NbPBr [P-6m2, #187], (0001) plane strained biaxially by +1.5% by rev-vdW-DF2 -> theoretical Eg 0.00 eV
TiWRuPt [P4mm] by PET-OMat-S (machine-learned potential) (remark: without LO-TO splitting) -> highest optical phonon frequency at Γ 264 cm⁻¹
YH2F [P4/mmm, #123] by vdW-DF-C09 -> lowest q = 0 optical phonon frequency ν_opt (minus sign if imaginary) -229.3 cm⁻¹
CuGaI4 [I-4] by GGA-PBEsol (remark: doubtful) -> average electron effective mass 0.80 m0
In3BAs3Bi [Amm2, #38] by PET-OMat-S (machine-learned potential) (remark: without LO-TO splitting) -> highest optical phonon frequency at Γ 541 cm⁻¹
TiPtS4 [P3m1, #156], cell parameters taken from SnPtS4 by LDA (VWN) (remark: doubtful: the gap is so narrow that the bands may be crossed or inverted) -> theoretical minimum direct energy gap 0.121 eV
PdPt2Ni [Pmmm, #47], uniaxially strained by -3.6% along [010], zero transverse strain by GGA-PBE -> avg. NN distance rNN 2.656 Å, shortest center-to-vertex distance in the Pd coordination polyhedron 2.713 Å, longest Pd–X distance (X = first-shell neighbor) 2.767 Å
Fe2MnPt3Ni2 [Pmmm, #47] by GGA-PBEsol -> DOS within ~0.2 eV of EF 0.833 states/eV per atom, spin polarization ratio near the Fermi energy -38.23 %, maximum spin magnetic moment on a single atom 3.259 Bohr magnetons
CdCl2-type CoCl2, [11-20] axis strained uniaxially by -1.6% by rVV10 -> c 17.11 Å, mass density 3.475 g/cm³, avg. NN distance rNN 2.443 Å, shortest center-to-vertex distance in the Cl coordination polyhedron 2.443 Å, longest Cl–X distance (X = first-shell neighbor) 2.466 Å, mean strain normal to the load axis 0.498 % [experimental value: unstrained CoCl2 (CdCl2 type, R-3m): c = 17.43 Å; unstrained CoCl2 (hexagonal, R-3m): density = 3.36 g/cm³ (298 K)]
Rb2WCl6 [Fm-3m, #225], at 0.5 GPa by GGA-PBE -> DOS within ~0.2 eV of EF 1.284 states/eV per atom
Cs2RbCrF7 [Cmmm, #65] by PBE+U -> a 11.78 Å, lattice parameter b 12.32 Å, c 6.167 Å
SnSb2Te4 [I-4m2, #119] by PET-OMAD-S (machine-learned potential) -> volume 32.2 Å3/atom [experimental value: SnSb2Te4 (R-3m): volume = 31.94 Å³/atom (diffraction)]